{"formula": "RbBS2", "sg": "R-3c, No. 167", "xc": "HISS+SOC", "theoretical smallest direct gap [eV]": 4.386}
{"formula": "YClBr2", "sg": "C2/m", "xc": "optPBE-vdW", "theoretical smallest direct gap [eV]": 3.856}
{"formula": "AgTl3Te2", "sg": "P21/c", "case": "(100) surface, 9.9 Å film", "xc": "sX-LDA", "theoretical smallest direct gap [eV]": 1.057}
{"formula": "Cu2HgSiS3Se (010)", "sg": "Cm, No. 8", "case": "11.6 Å film", "xc": "HSE06 hybrid DFT", "theoretical smallest direct gap [eV]": 1.873}
{"formula": "ordered In0.6Al0.4P0.8As0.2 (010)", "sg": "Imm2, No. 44", "case": "4.1 Å film", "xc": "r2SCAN meta-GGA", "theoretical smallest direct gap [eV]": 1.951}
{"formula": "C3N2H4I", "sg": "C2/m, No. 12", "case": "atomically thin sheet, 1 layer", "xc": "rVV10", "theoretical smallest direct gap [eV]": 2.378}
{"formula": "InGa4As5", "sg": "Cm", "case": "(010) surface, 8.1 Å film", "xc": "HSE12s", "theoretical smallest direct gap [eV]": 1.887, "experiment": "Ga0.8In0.2As (alloy, F-43m): band gap 1.13 eV (film, 300 K, direct; epitaxial single crystal on (100) GaAs, n = 1e17-1e18 cm-3, electroreflectance)"}
{"formula": "YCuO3", "sg": "Pnma", "case": "(100) surface, 12.4 Å film", "xc": "HSE06 hybrid DFT", "theoretical smallest direct gap [eV]": 1.752}
{"formula": "Pb4SnS4Te (11-20)", "sg": "R3m, No. 160", "case": "4.2 Å film", "xc": "DFT (PBEsol)", "theoretical smallest direct gap [eV]": 1.402}
{"formula": "Hf4ZrSe10", "sg": "C2/m", "case": "sheet, 1 layer", "xc": "HISS", "theoretical smallest direct gap [eV]": 2.269}
{"formula": "BiInSe3 (010)", "sg": "Pnma, No. 62", "case": "8.2 Å film", "xc": "BLYP", "theoretical smallest direct gap [eV]": 1.470}
{"formula": "Sn3O4", "sg": "Pbam", "xc": "vdW-DF-C09", "theoretical smallest direct gap [eV]": 1.027}
{"formula": "K2Pt", "sg": "Fm-3m, No. 225", "xc": "HISS", "theoretical smallest direct gap [eV]": 2.382}
{"formula": "InGaBP3 (010)", "sg": "Cm, No. 8", "case": "9.1 Å film", "xc": "HSE06 hybrid DFT", "theoretical smallest direct gap [eV]": 1.739}
{"formula": "KSrRhH6", "sg": "F-43m, No. 216", "xc": "r2SCAN+D3(BJ)-ATM", "theoretical smallest direct gap [eV]": 3.384}
{"formula": "YGaF6 (001)", "sg": "Fm-3m, No. 225", "case": "8.1 Å film", "xc": "HSE06 hybrid DFT", "theoretical smallest direct gap [eV]": 7.520}
{"formula": "ScI3", "sg": "R-3", "case": "sheet, 3 layers", "xc": "vdW-DF2", "theoretical smallest direct gap [eV]": 2.219}
{"formula": "ordered Cd0.2Zn0.8S (100)", "sg": "Imm2, No. 44", "case": "3.8 Å film", "xc": "HSE06 hybrid DFT", "theoretical smallest direct gap [eV]": 3.727, "experiment": "Cd0.2Zn0.8S (alloy, F-43m): band gap 3.25 eV (film, 190 nm, optical absorption)"}
{"formula": "ordered GaTe0.375Se0.625", "sg": "Cm, No. 8", "case": "atomically thin sheet, 1 layer", "xc": "HSE06+D3", "theoretical smallest direct gap [eV]": 2.327}
{"formula": "In2HfSiO7 (010)", "sg": "Cm, No. 8", "case": "8.8 Å film", "xc": "HSE06 hybrid DFT", "theoretical smallest direct gap [eV]": 4.339}
{"formula": "NaLiTe (100)", "sg": "P4/nmm, No. 129", "case": "13.4 Å film", "xc": "HSE06 hybrid DFT", "theoretical smallest direct gap [eV]": 2.779}
{"formula": "potassium bismuth sulfide (10-10)", "sg": "P-3m1, No. 164", "case": "10.5 Å film", "xc": "LAK", "theoretical smallest direct gap [eV]": 2.305, "experiment": "bulk KBiS2 (alloy, Fm-3m): band gap 1.23 eV (diffuse reflectance)"}
{"formula": "InAl3AsSb3", "sg": "Cm", "case": "(010) surface, 10.8 Å film", "xc": "HSEsol", "theoretical smallest direct gap [eV]": 1.444}
{"formula": "germanium monoxide", "sg": "Pca2_1, No. 29", "case": "atomically thin sheet, 2 layers", "xc": "rVV10", "theoretical smallest direct gap [eV]": 2.368}